Computed values

formula; symmetry; system; functional; remark; result; observed
3R-NbSe₂; R3m; -; PBEsol; -; calculated band-gap energy 0.00 eV; NbSe2 (P63/mmc): band gap = 0 eV (a metal, no gap)
Sn2STe3; P2/m; -; LAK; doubtful: it includes the strain energy of another functional's geometry; enthalpy of formation -0.02 eV/atom; -
FeB-type TiSi(001) surface; Pnma; 4.9 Å thick; LDA; -; "average nearest-neighbor distance 2.437 Å; film thickness measured between the outermost atomic centers 4.283 Å; minimum distance between any two atoms 2.356 Å"; -
AuGa; Pnma; Pt substituting for Au, 12.5% Pt; PBE; -; density of electronic states g(E) within roughly 0.4 eV on either side of the Fermi level 0.267 states/eV per atom; -